Task: estimate the RPBE result for zincblende TiC (space group No. 216).
Answer: volume 13.5 Å³/atom
Experimentally, TiC (Fm-3m) has a volume of 10.13 Å³/atom (diffraction).

Task: estimate the PBEsol result for hexagonal Ga$_2$CuGeN$_4$ (space group No. 187) (on the lattice of CuGa2SiN4).
Answer: mean distance to the nearest neighbour 1.882 Å and mean distance from the Ge site to its 5 nearest neighbours 1.933 Å